First-principles data

According to PBE+D3(BJ), Rb2SeBr3Cl3 (space group R-3m) (remark: doubtful) has an effective mass of electrons of 0.47 m0.
At the LDA level, an Al<sub>2</sub>CoNi(100) slab (space group P2<sub>1</sub>, no. 4) (13.7 Å film) shows a mean density of states in a window of roughly ±0.2 eV centred on E<sub>F</sub> of 0.653 states/eV per atom.
When GaSe (R3m) is measured, the band gap is 2.3 eV (film, doped, 3 layers, 77 K, Scanning tunnelling spectroscopy). According to PBE+D3(BJ), an ultrathin sheet of 3R-GaSe (1 layer) has a calculated E<sub>gap</sub> of 2.04 eV.
According to PBEsol, Sb substituting for Se (site 1 of 2) in LiGaSe2 (space group Pna21) (1 in 16) has a total magnetic moment per cell of 1 Bohr magnetons and a largest local spin magnetic moment μ<sub>spin</sub> of 0.274 Bohr magnetons.